Computed values

r²SCAN+rVV10 predicts that PtSe2Cl2 in C2/m has a formation energy from the elements of -0.57 eV per atom.

r²SCAN predicts that Sc<sub>3</sub>Ga in No. 194 has a formation energy from the elements of -0.38 eV per atom.

r²SCAN gives La<sub>3</sub>Au<sub>4</sub>Ge<sub>4</sub> in No. 71 a formation energy from the elements of -0.83 eV per atom.

r²SCAN predicts that ZrTaNb<sub>2</sub> in No. 123 has a formation energy from the elements of 0.07 eV per atom.

r²SCAN gives CaMg<sub>2</sub>Pt<sub>2</sub> in No. 127 a formation energy from the elements of -0.81 eV per atom.

Experimentally, VF3 (R-3c) has a formation enthalpy of -1263 kJ/mol (quoted experimental enthalpy). r²SCAN+U gives VF3 in C2/c a formation energy from the elements of -3.19 eV per atom.

r²SCAN gives EuFe4Sb12 in Im-3 a formation energy from the elements of -0.11 eV per atom.

r²SCAN+U predicts that CaMnRuO<sub>6</sub> in No. 149 has a formation energy from the elements of -1.87 eV per atom.